Computed values

When a 2D sheet of bismuth telluroiodide [P3m1, #156] (1-layer) is calculated with HSE06@PBE, the calculated bandgap is 2.11 eV. In experiments on bulk BiTeI (P3m1), the band gap is 0.38 eV.
We ran optB88-vdW on NaLi2Bi3S6 [C2/m, #12] and found that its calculated bandgap is 1.42 eV.
We ran PBE on Li2CoTiO4 [C2/m, #12] (remark: doubtful: the gap is so narrow that the bands may be crossed or inverted) and found that its calculated bandgap is 0.03 eV.
When a 2D sheet of 2H-tungsten ditelluride (number of layers: 3) is calculated with PBE, the calculated bandgap is 0.95 eV. Experimentally, WTe2 (1T', 6-layer polytype) has a band gap of 0.06 eV (quantum spin Hall monolayer on bilayer graphene/6H-SiC, ARPES).
We ran HSE06@PBE on cadmium telluride and found that its calculated bandgap is 1.50 eV. Experimentally, CdTe (F-43m) has a band gap of 1.5 eV (sphalerite, at Γ).
When a 2D sheet of SiGe5As3P3 is calculated with PBE, the calculated bandgap is 1.52 eV.
We ran HSE06@PBE on a (001)-oriented GeSi2 surface [C2/m, #12] (10.1 Å slab, dangling bonds saturated with H) and found that its calculated bandgap is 1.94 eV.
We ran HSE06@PBE on a sheet of HfSSe [P3m1] (3 layers) and found that its calculated bandgap is 1.42 eV.
When Cd2SeS [P-4m2] is calculated with PBE0@PBE, the calculated bandgap is 2.35 eV.
We ran TPSS on NaYSe2 [R-3m, #166] and found that its calculated bandgap is 1.95 eV.
We ran r2SCAN on the (11-20) surface of CoFe [P-6m2] (7.4 Å film) (remark: doubtful) and found that its calculated bandgap is 0.00 eV. When bulk CoFe (phase not stated) is measured, the band gap is 0 eV (metallic, no gap).
We ran PBE+D3(BJ) on zinc thiogallate [R-3m, #166] and found that its calculated bandgap is 1.03 eV.
We ran PBEsol on a (100)-oriented BaRh2AsP surface [I4mm, #107] (7.9 Å thick) and found that its calculated bandgap is 0.00 eV.
We ran HSE06 on a sheet of ScSbSe2Te and found that its calculated bandgap is 1.88 eV.
When ICl3F12 [Cm, #8] is calculated with rev-vdW-DF2, the calculated bandgap is 1.41 eV.
We ran HSE06 on 3C-silicon carbide [F-43m, #216] and found that its calculated bandgap is 2.26 eV. In the lab, it shows a band gap of 2.39 eV (3C).
We ran LDA on Al8Te3Se3S2 [Pm, #6] and found that its calculated bandgap is 0.87 eV.
When a (101)-oriented film of MoNi (parent-cubic {111} orientation, thickness of about 11 Å, with replacement of the outermost nickel by platinum) is calculated with PBE, the calculated bandgap is 0.00 eV.
When Hf2Si2PI [P4mm, #99] is calculated with PBE, the calculated bandgap is 0.00 eV.
We ran PBEsol on Co2Ni2GeSi3 [Pm, #6] and found that its calculated bandgap is 0.00 eV.
We ran LDA on a (010)-oriented ordered In0.25Al0.75As surface [Cm, #8] (4.1 Å thick) and found that its calculated bandgap is 1.78 eV.
When AuPTeI [Pmc21, #26] is calculated with rVV10, the calculated bandgap is 0.00 eV.
We ran PBE on a (11-20)-oriented alpha-lithium gallate surface [R-3m, #166] (7.2 Å thick) and found that its calculated bandgap is 2.56 eV. In experiments on bulk LiGaO2 (Pna21), the band gap is 5.6 eV (powder, optical band gap).
We ran PBEsol on a (100)-oriented Ga3AsSb2 surface [Imm2, #44] (6.3 Å thick) and found that its calculated bandgap is 0.00 eV.
When SnPtS2Se2 [C2/m] is calculated with HSE06@PBE, the calculated bandgap is 0.79 eV.
We ran HSE06@PBE on the (11-20) surface of NaLaOSe [R3m] (12.0 Å film) and found that its calculated bandgap is 2.62 eV.
We ran WC on the (111) surface of Rb2OsBr6 [Fm-3m] (11.9 Å film) and found that its calculated bandgap is 0.00 eV.
When SrMg2CO [P3m1] is calculated with PBEsol, the calculated bandgap is 0.00 eV.
We ran PBEsol on the (11-20) surface of HfZrNbN3 [P3m1] (6.3 Å film) and found that its calculated bandgap is 0.00 eV.
We ran PBE on ordered Al0.25Ga0.75As [Cm, #8] and found that its calculated bandgap is 0.42 eV. In the lab, Al0.25Ga0.75As (alloy, F-43m) shows a band gap of 1.81 eV (film, 300 K, direct, reflectivity).
When a 2D sheet of LaOBiS2 [P4/nmm, #129] (number of layers: 2) is calculated with HSE06@PBE, the calculated bandgap is 1.02 eV. When bulk LaOBiS2 (layered BiS2-type, P4/nmm) is measured, the band gap is 1.1 eV (ceramic, 300 K, ultraviolet photoemission).
We ran r2SCAN on a (11-20)-oriented Ga2AlBAs4 surface [P3m1, #156] (3.8 Å thick) and found that its calculated bandgap is 1.64 eV.